Calculations on Ir2 Mn1 Ta1 (Pmmm) (pressure: 6 GPa) with GGA-PBEsol (remark: not the ground state) yield a N(E) within ~0.4 eV of EF of 0.820 states/eV per atom and a largest single-site spin moment (m_max) of 1.892 μ_B.
With LDA, we obtain for Nb1 O8 Ru3 (C2/m) (pressure: 20 GPa) a N(E) within ~0.4 eV of EF of 0.657 states/eV per atom.
With GGA-PBEsol, we obtain for La2Ag3Al (Fmmm) (+4.5% shear strain between [001] and [010]) a N(E) within ~0.4 eV of EF of 0.735 states/eV per atom, an energy relative to the unstrained structure of 4.878 meV atom⁻¹ and a shear stress component of 1.510 GPa.
With WC, we obtain for Co8 Nb1 Ta1 W2 (P3m1) a N(E) within ~0.4 eV of EF of 1.475 states/eV per atom.
Calculations on Au3 Mo4 O12 (Im-3) (biaxially strained by -1% in the (001) plane) with r²SCAN yield a N(E) within ~0.4 eV of EF of 0.289 states/eV per atom, an energy relative to the unstrained structure of 3.680 meV atom⁻¹ and a mean in-plane normal stress in the tension-positive convention of -4.730 GPa.
With HSE, we obtain for Mo2Pd2GeSi (Pmc21) a N(E) within ~0.4 eV of EF of 0.466 states/eV per atom.
Calculations on Pb1 Y1 Zn1 (P63/mmc) (biaxially strained by -1.5% in the (11-20) plane) with WC yield a N(E) within ~0.4 eV of EF of 0.202 states/eV per atom.
Calculations on Pt3CuZn4 (Cmcm) with LDA yield a N(E) within ~0.4 eV of EF of 0.256 states/eV per atom.
With SG4, we obtain for C6 Hf1 Ta6 V2 (Immm) a N(E) within ~0.4 eV of EF of 0.474 states/eV per atom.
With r²SCAN+rVV10, we obtain for Ti3ReSe8 (P-3m1) a N(E) within ~0.4 eV of EF of 0.439 states/eV per atom, a spin polarisation of the electronic states near the Fermi level of 27.59 % and a largest single-site spin moment (m_max) of 0.861 μ_B.
With GGA-PBEsol, we obtain for Al4 C1 Ca4 N3 P4 (I4mm) a N(E) within ~0.4 eV of EF of 0.320 states/eV per atom.
With HSE, we obtain for USb2 (Pnma) a N(E) within ~0.4 eV of EF of 0.315 states/eV per atom and a largest single-site spin moment (m_max) of 2.025 μ_B. Experiment gives USb2 (P4/nmm) an ordered moment of 1.9 μB (single crystal, for U, elastic neutron scattering).
With LAK, we obtain for Ba1 Cu3 O4 (Pm-3n) a N(E) within ~0.4 eV of EF of 0.474 states/eV per atom.
With GGA-PBEsol, we obtain for Hf6 N1 O1 (P3) a N(E) within ~0.4 eV of EF of 0.551 states/eV per atom and an energy relative to the R-3 ordering of 1.684 meV atom⁻¹.
With optB88-vdW, we obtain for S7 Se1 Sn2 Ta2 (P3m1) a N(E) within ~0.4 eV of EF of 0.323 states/eV per atom.
With optPBE-vdW, we obtain for TiRh6Al5 (Cmmm) a N(E) within ~0.4 eV of EF of 0.515 states/eV per atom.
Calculations on Pd10 Ta1 V1 (C2/m) with BEEF-vdW yield a N(E) within ~0.4 eV of EF of 0.817 states/eV per atom, a spin polarisation of the electronic states near the Fermi level of 25.83 % and a largest single-site spin moment (m_max) of 1.413 μ_B.
With r²SCAN, we obtain for La5 P6 Sc1 (C2/m) a N(E) within ~0.4 eV of EF of 0.109 states/eV per atom.
Calculations on Cd1 Hf4 Mg3 Pd6 (Pm) with MS1 (remark: doubtful: the average over energy may be far from the value at the Fermi level itself, and can even change the other way) yield a N(E) within ~0.4 eV of EF of 0.608 states/eV per atom.
With r²SCAN, we obtain for Ge2 Pd1 (Cmce) (+3% uniaxial strain parallel to [001]) a N(E) within ~0.4 eV of EF of 0.347 states/eV per atom, an energy relative to the unstrained structure of 6.029 meV atom⁻¹ and a σ (uniaxial, tension positive) of 3.519 GPa.
Calculations on Al5 As4 Bi2 In1 (P3m1) with SCAN yield a N(E) within ~0.4 eV of EF of 0.150 states/eV per atom.
Calculations on In1 Sc6 Zn5 (Cmmm) with r²SCAN yield a N(E) within ~0.4 eV of EF of 0.696 states/eV per atom.
With r²SCAN, we obtain for C2 N2 S1 Sc8 Se3 (C2/m) a N(E) within ~0.4 eV of EF of 0.276 states/eV per atom.
With BEEF-vdW, we obtain for Mo1 Nb1 Se4 (R3m) (pressure: 4 GPa) a N(E) within ~0.4 eV of EF of 0.382 states/eV per atom.